Computed values

PBE run on ZrTi3Si4 (zirconium titanium silicide) (Pmmm) finished: atomic volume = 16 A^3/atom
PET-OMAD-S (machine-learned potential) run on beta-brass (CuZn) finished: atomic volume = 12 A^3/atom; vs experimental value: volume = 12.77 Å³/atom (diffraction)
LDA run on Ta2O5 (tantalum oxide) (Cmmm) finished: atomic volume = 14 A^3/atom; vs experimental value: Ta2O5 (Pmmm): volume = 12.73 Å³/atom (diffraction)
LDA run on Pt4Ag4Mg3Pb (Pmm2) finished: atomic volume = 18 A^3/atom